Computed values

formula & symmetry & case & expt. & method & remark & result \\
\hline
Ga$_{2}$BNP$_{2}$ & Cm & - & - & SevenNet-l3i5 (machine-learned potential) & - & formation energy -0.3 eV atom⁻¹ \\
RhSn$_{2}$ & Cmce & +2% uniaxial strain along [100] & - & hybrid DFT (HSE06) & - & elastic strain energy 3.803 meV per atom; uniaxial stress (+ tensile, − compressive) 3.067 GPa \\
ordered Mg$_{0.2}$Zn$_{0.8}$S$_{0.2}$Se$_{0.8}$ & R3m & -1.5% biaxial strain in the (10-10) plane & - & hybrid DFT (HSE06) & - & calculated electronic band gap 2.6 eV \\
monoclinic yttrium(III) oxide & - & at 10 GPa & - & DFT (r2SCAN) & - & longest O–X distance (X = first-shell neighbor) 2.622 Å; volume change -5.764 % \\
ordered Mg$_{0.5}$Cd$_{0.5}$Pt$_{2}$Ga & Cmmm & - & - & DFT (LDA) & doubtful: it includes the strain energy of another functional's geometry & formation energy -0.6 eV atom⁻¹ \\
Ga5InN6 & Pmm2 & - & - & DFT (r2SCAN) & - & G$_{VRH}$ 99.13 GPa; Young's modulus E in the Hill approximation 252.2 GPa; ν$_{VRH}$ 0.272; empirically predicted hardness H$_{V}$ 14.97 GPa; v$_{L}$ (polycrystal) 7.098 km/s \\
CsNa$_{2}$VSe$_{4}$ & I$\bar{4}$2m & - & - & PET-OMat-S+D3(BJ) (machine-learned potential) & - & G$_{VRH}$ 8.59 GPa; Young's modulus E in the Hill approximation 22.77 GPa; elastic constant C$_{11}$ 41.40 GPa; elastic constant C$_{12}$ 21.37 GPa; elastic constant C$_{13}$ 11.17 GPa; elastic constant C$_{33}$ 30.36 GPa \\
K$_{3}$VTe$_{4}$ & I$\bar{4}$3m & - & - & PET-OMAD-S (machine-learned potential) & - & bulk elastic modulus 15 GPa \\
orthorhombic germanium(II) sulfide & Pnma & +5.4% shear strain between [100] and [010] & unstrained GeS (Pnma): band gap 1.59 eV (single crystal, room-temperature absorption) & r²SCAN+rVV10 & - & calculated electronic band gap 1.2 eV \\
KRuO3 & P21/c & -0.5% biaxial strain in the (001) plane & - & DFT (PBEsol) & doubtful: the cell isn't fully relaxed & largest local magnetic moment (spin contribution) 0.110 μB; elastic strain energy 0.250 meV per atom; average in-plane stress (tensile positive) -0.044 GPa \\
C14H16N2Te6 & P-1 & at 4 GPa & - & TM & doubtful: the gap is so narrow that the bands may be inverted & orientationally averaged effective hole mass (harmonic average) 1.353 mₑ \\
CoPd$_{2}$Ni$_{9}$ & P4/mmm & - & - & PBEsol+DMFT & - & largest paramagnetic-state d-shell local moment at long times 1.461 μB; highest instantaneous on-site magnetic moment of the d electrons 1.822 μB; QP mass enhancement 2.708 \\
C5H7N11O6 & P-1 & - & a = 6.843, b = 7.191, c = 12.012 Å (single crystal, 150 K, single-crystal X-ray diffraction, on the paper's own axes) & r²SCAN+D3(BJ) & - & b lattice parameter 7.147 Å; c-axis length 11.82 Å; ρ$_{calc}$ 1.864 g/cm3; mean nearest-neighbor separation 1.174 Å; shortest O–neighbor distance in the first coordination shell 1.217 Å; longest O–X distance (X = first-shell neighbor) 1.260 Å \\
B2 IrAl & Pm$\bar{3}$m & +1.5% uniaxial strain along [001], other dimensions held & - & DFT (r2SCAN) & doubtful & mean carrier speed at the Fermi energy 4.197 10⁵ m/s \\
Se2I & C2/m & - & - & rev-vdW-DF2 & - & ⟨d$_{NN}$⟩ (I site, 2-fold coordination) 2.903 Å \\
BaAu$_{2}$GeS$_{2}$Se$_{2}$ & P2$_{1}$2$_{1}$2 & - & - & DFT (r2SCAN) & - & m$_{e}$* 0.32 mₑ \\
Pb$_{3}$Se$_{2}$Te & P2/m & - & - & LAK & - & calculated electronic band gap 0.8 eV \\
BaSbO3 & C2/m & on the lattice of BaBiO3 & unstrained BaSbO3 (breathing-distorted cubic perovskite, Fm-3m): smallest direct gap 2.54 eV (powder, 300 K, diffuse reflectance spectroscopy) & rSCAN & - & calculated electronic band gap 1.1 eV \\
SrCl2 & P-3m1 & - & - & rev-vdW-DF2 & - & E − E(P63/mmc) -51.81 meV per atom \\
Pb$_{2}$S$_{3}$ & P2$_{1}$/c & - & - & PET-OMat-S (machine-learned potential) & - & V/N 27 Å^3/atom \\
rhombohedral CoAlF₆ & R3̄ & - & - & DFT (r2SCAN) & - & ρ$_{calc}$ 3.725 g/cm3; mean nearest-neighbor separation 1.817 Å; unit-cell parameter a 4.895 Å; c-axis length 12.88 Å; ⟨d$_{NN}$⟩ (Co site, 6-fold coordination) 1.908 Å \\
Sc$_{3}$SnO & Pm$\bar{3}$m & - & - & SCAN & - & V/N 17 Å^3/atom \\
LaTaN$_{2}$O & Fmmm & started as C2/m & - & MACE-MPA-0 (machine-learned potential) & - & V/N 13 Å^3/atom \\
HfTa3C3Si & R3m & - & - & DFT (PBEsol) & - & D(E) averaged from about 0.2 eV below to about 0.2 eV above E$_{F}$ 0.458 states/eV per atom \\
Rb$_{2}$NaBi & P6$_{3}$/mmc & - & - & r²SCAN+D4 & - & m$_{e}$* 0.10 mₑ \\
Zr$_{3}$HfCN$_{3}$ & P4/mmm & - & - & hybrid DFT (HSE06) & - & bulk elastic modulus 270 GPa \\
Sr$_{2}$BiTaO$_{6}$ & Fm$\bar{3}$m & on the lattice of Ba2BiTaO6 & - & vdW-DF-cx & - & m$_{e}$* 0.56 mₑ \\
C8H10N2O6 & P1 & - & volume 9.63 Å³/atom (293 K, diffraction) & PET-MAD-S 1.6+D3(BJ) (machine-learned potential) & - & V/N 9 Å^3/atom \\
MnFe8Ni3 & Pmmm & - & - & WC & - & calculated electronic band gap 0.0 eV \\
Hf2SnGeO8 & Cmmm & - & - & DFT (r2SCAN) & - & orientationally averaged effective hole mass (harmonic average) 1.738 mₑ; G$_{VRH}$ 115.4 GPa; Young's modulus E in the Hill approximation 296.5 GPa; ν$_{VRH}$ 0.285; v$_{L}$ (polycrystal) 6.887 km/s \\
PbN3Cl & P21/m & - & - & DFT (r2SCAN) & doubtful & m$_{e}$* 0.71 mₑ \\
dibismuth tetroxide & C2/c & - & volume 13.98 Å³/atom (diffraction) & DFT (LDA) & - & V/N 14 Å^3/atom \\